compound  symmetry  system  experimental value  method  remark  result
Fe₂CoPt₅Ni₂  P4mm  -  -  PET-OMat-S (machine-learned potential)  -  shear modulus (VRH average) 86.96 GPa; polycrystalline Young's modulus (Hill) 219.0 GPa; elastic stiffness constant C11 309.0 GPa; elastic stiffness constant C12 43.19 GPa; elastic stiffness constant C13 108.9 GPa; elastic stiffness constant C33 225.2 GPa
ordered Sc₀.₂₅Al₀.₇₅N  Pm3̄m  uniaxially strained by +1% along [110]  -  PET-MAD-S 1.6 (machine-learned potential)  -  min. optical phonon freq. at Γ (imag. as negative) 265.4 cm-1
Fe₃CoB₄  Imm2  -  -  PBE  -  a-axis lattice constant 2.924 Å; length of lattice vector b 2.943 Å; lattice constant c 14.85 Å; crystal density 7.011 g/cc; mean nearest-neighbour distance 1.962 Å; shortest bond length from B to its first coordination sphere 1.800 Å
TaGeSi  I4mm  cell parameters taken from MoGeSi  unstrained TaGeSi (phase not stated): band gap = 0 eV (metallic, no gap)  SCAN  -  calculated band gap 0.00 eV
Si3As3N  P63/m  +1.5% biaxial strain in the (0001) plane  -  PBE  -  calculated minimum direct band gap 1.050 eV
V₆CoNi  Pm3̄  -  -  PBE  -  volume 12.6 Å^3/atom
Nb6CoCu  Pm-3  -0.8% uniaxial strain along [001]  -  revTPSS  -  D(E) averaged from about 0.2 eV below to about 0.2 eV above E_F 0.961 states/eV per atom
Ba2SrTi3O9  Cmmm  -  -  PBE  -  electron effective mass 0.60 mₑ
lutetium pyrosilicate  Fd3̄m  uniaxially strained by +0.5% along [110]  -  PBEsol  -  total energy per atom referenced to zero strain 0.237 meV atom⁻¹; uniaxial stress (+ tensile, − compressive) 1.807 GPa
trigonal GST-147  -  -  -  rVV10  -  volume 33.1 Å^3/atom
Sr₂ZrTiO₆  P4/mcc  -  -  LAK  doubtful: it includes the strain energy of another functional's geometry  energy difference ΔE with respect to the I4/m ordered configuration 13.55 meV atom⁻¹
Cs2InYBr6  Fm-3m  -  -  PW91  -  calculated band gap 2.70 eV
willemite-II silicon nitride  I4̄3d  pressurized to 1.5 GPa  Si3N4 (P63/m) at ambient pressure: volume = 10.39 Å³/atom (200 K, diffraction)  PBE  -  volume 9.7 Å^3/atom
TiGe₂O₆  C2  uniaxially strained by +1.5% along [001]  -  PBEsol  doubtful  directionally averaged hole effective mass (harmonic mean) 4.211 mₑ
WZ indium phosphide  -  -  InP (P63mc): band gap = 1.42 eV (nanostructure, 300 K, photoluminescence)  HSE03  -  calculated band gap 1.11 eV
Zr₂GaBi  Amm2  [001]–[010] shear strain: +1.5%  -  LDA  -  D(E) averaged from about 0.2 eV below to about 0.2 eV above E_F 0.359 states/eV per atom; average electron speed at the Fermi level 3.775 10⁵ m/s; total energy per atom referenced to zero strain 0.442 meV atom⁻¹; shear stress 0.459 GPa
Pb2SnTiO6  P4mm  -2% biaxial strain in the (001) plane  -  PBEsol  -  ε_⊥ (normal to the (001) plane) 4.173 %
TiPtSi₂  P4/mmm  -  -  PBE  -  volume 14.3 Å^3/atom
ruthenium  -  +3% biaxial (101̄0) strain at constant perpendicular cell length  -  PBEsol  -  D(E) averaged from about 0.2 eV below to about 0.2 eV above E_F 0.897 states/eV per atom; average electron speed at the Fermi level 6.135 10⁵ m/s
ZnSc₂S₂Se₂  Cmm2  -  -  LDA  -  directionally averaged hole effective mass (harmonic mean) 1.138 mₑ; shear modulus (VRH average) 9.45 GPa; polycrystalline Young's modulus (Hill) 26.12 GPa; Poisson's ratio ν_H in the Hill approximation 0.382; v_L (polycrystal) 3.678 km/s
Be₂Zn₂S₃Se  P3m1  -  -  LDA  -  directionally averaged hole effective mass (harmonic mean) 0.484 mₑ
beta-tin nitride  -  -  Sn3N4 (γ, spinel, Fd-3m): density = 7.42 g/cm³  PBEsol  -  a-axis lattice constant 8.833 Å; lattice constant c 3.436 Å; crystal density 5.896 g/cc; mean nearest-neighbour distance 2.030 Å
CdZn3S4  P-43m  -  -  rev-vdW-DF2  -  electron effective mass 0.14 mₑ
MoSeTe  -  nanosheet, ε_biax = +2.4% in plane  -  MACE-MPA-0 (machine-learned potential)  -  min. optical phonon freq. at Γ (imag. as negative) 124.3 cm-1
PbSnSbCl  R3m  +1% biaxial strain parallel to (0001)  -  PBEsol  -  min. optical phonon freq. at Γ (imag. as negative) 55.78 cm-1
WMoS4  -  sheet  -  SevenNet-l3i5 (machine-learned potential)  -  E_form -0.70 eV per atom
IGZO  R3m  -2% biaxial strain parallel to (0001)  unstrained InGaZnO4 (R-3m): band gap = 3.5 eV (single crystal)  HSEsol  -  calculated band gap 2.90 eV
nickel disilicide  I4/mmm  -  NiSi2 (cubic, Fm-3m): density = 4.83 g/cm³ (298 K)  PBE  -  crystal density 4.943 g/cc; mean nearest-neighbour distance 2.335 Å; a-axis lattice constant 3.313 Å; lattice constant c 7.031 Å; shortest Ni nearest-neighbor distance 2.335 Å
Ba₂ZrTiO₆  I4/mmm  cell parameters taken from Ba₂ZrPbO₆  -  HSE06  -  calculated minimum direct band gap 3.507 eV
Pt₅B₄  P6₃/mmc  -  -  PBE  -  D(E) averaged from about 0.4 eV below to about 0.4 eV above E_F 0.356 states/eV per atom
P-gold(I) bromide  -  -  volume = 28.02 Å³/atom (diffraction)  PET-MAD-S 1.6+D3(BJ) (machine-learned potential)  -  volume 27.4 Å^3/atom
FeMnCdPb  P4mm  -  -  SevenNet-l3i5 (machine-learned potential)  -  elastic stiffness constant C11 90.65 GPa; elastic stiffness constant C12 94.19 GPa; elastic stiffness constant C13 78.25 GPa; elastic stiffness constant C33 135.2 GPa; elastic stiffness constant C44 23.15 GPa